## tetragonal TaAs in I41md, No. 109, tungsten replacing arsenic, 5.56% W
r²SCAN results
lattice constant a: 3.480 Å
lattice constant c: 11.52 Å
mean distance from the doped site to its 6 nearest neighbours: 2.648 Å
change in volume per atom: 0.471 %

## monoclinic Sc3InO6 in Cm, No. 8
GGA-PBEsol results
hole mass (harmonic mean over directions): 2.728 m_e

## triclinic AlGa3La3 in P-1, No. 2, neutral gallium vacancy (next to 2 Ga), 28-atom cell, from the pure elements
PET-OMat-S (machine-learned potential) results
formation energy: 1.93 eV

## Sr2CaAu4Ga3 in P-4m2, neutral Sr vacancy, 30-atom cell, from the pure elements
HSE results
remark: doubtful: it includes the strain energy of another functional's geometry
formation energy: 2.62 eV

## MoTa3, (001) slab, about 11 Å thick ({332} on the underlying cubic axes), with Hf for the outermost Ta
GGA-PBEsol results
work function: 3.55 eV

## monoclinic Zr3HfMg2N6 in C2/m, No. 12
SevenNet-0 (machine-learned potential) results
lowest optical phonon at the zone centre (negative if imaginary): 101.8 cm⁻¹

## trigonal Zn6CdMgO8 in P3m1, No. 156, neutral zinc vacancy (site 2 of 2), 32-atom cell
r2SCAN+D3(BJ) results
net spin moment of the cell: 1.991 μB
largest spin moment on one atom: 0.457 μB

## LuFeNO in P4/mmm
PET-OMat-S (machine-learned potential) results
volume: 12.2 Å³/atom

## rhombohedral Ca2N in R-3m, No. 166
SOGGA results
density of states within about 0.4 eV of the Fermi level: 0.310 states/eV per atom

## rock salt AlAs
GGA-PBEsol results
volume: 18.1 Å³/atom
measured: AlAs (F-43m): volume 22.67 Å³/atom (diffraction)

## trigonal MoNb2SnS8 in P3m1, No. 156
r2SCAN+rVV10 results
lattice constant a: 3.362 Å
lattice constant c: 24.56 Å

## alpha-Mg2C3, (100) facet, 15.8 Å film
GGA-PBEsol results
electron affinity: 3.47 eV

## monoclinic ordered Sn0.375Ge0.0625Si0.5625 in Cm, No. 8, lead replacing silicon (site 8 of 9), 1 in 27
PBEsol+D3(BJ) results
theoretical gap between filled and empty levels: 0.000 eV

## triclinic Zn2Cd5Se3Te4 in P1, No. 1, lithium replacing cadmium (site 5 of 5), 1 in 10
r2SCAN+SOC results
remark: doubtful: it includes the strain energy of another functional's geometry
substitution energy: -0.20 eV

## monoclinic SnVS4 in P2/c, No. 13
r2SCAN+D3(BJ) results
remark: doubtful: differences from other cells or methods may come from unequal k-meshes, smearings or other settings
spin polarisation near the Fermi level: 87.14 %

## D024 Pt3Zr in P63/mmc, No. 194, yttrium replacing zirconium (site 2 of 2), 1 in 8
TM results
remark: doubtful: it includes the strain energy of another functional's geometry
substitution energy: 0.20 eV